Task: estimate the r2SCAN result for BaCaW2O8 [No. 82].
Answer: mean atomic volume 15.0 Å³ per atom

Task: estimate the LDA result for ScIn2Ga3Al6P12 [No. 1].
Answer: mean atomic volume 21.0 Å³ per atom

Task: estimate the AM05 result for ZrTiO4 (zirconium titanate) [No. 13].
Answer: mean atomic volume 12.8 Å³ per atom

Q: What does PBE give for WMoC [No. 14]?
A: The mean atomic volume is 12.6 Å³ per atom.

Task: estimate the PET-MAD-S 1.6 (machine-learned potential) result for Pb5S3Te2 [No. 166].
Answer: mean atomic volume 29.9 Å³ per atom

Q: What does PET-OMat-S (machine-learned potential) give for SiGe5 [No. 4]?
A: The mean atomic volume is 21.0 Å³ per atom.

In experiments on Al (Fm-3m), the volume is 16.41 Å³/atom (diffraction).
Task: estimate the SevenNet-l3i5 (machine-learned potential) result for Al [Fm-3m].
Answer: mean atomic volume 16.5 Å³ per atom

Task: estimate the PBEsol result for Bi4P4Te3S3 [No. 10].
Answer: mean atomic volume 24.7 Å³ per atom

Measurements on CuInS2 (I-42d) find a volume of 21.04 Å³/atom (diffraction).
Task: estimate the PET-OMat-S+D3(BJ) (machine-learned potential) result for chalcopyrite copper indium sulfide.
Answer: mean atomic volume 20.9 Å³ per atom

Task: estimate the PBE result for Li4B2O5 [No. 15].
Answer: mean atomic volume 9.1 Å³ per atom

Q: What does PBEsol give for CoAuSi2 [No. 31]?
A: The mean atomic volume is 13.8 Å³ per atom.

Task: estimate the PBE result for AlGa3PAs2Sb [Cm].
Answer: mean atomic volume 24.4 Å³ per atom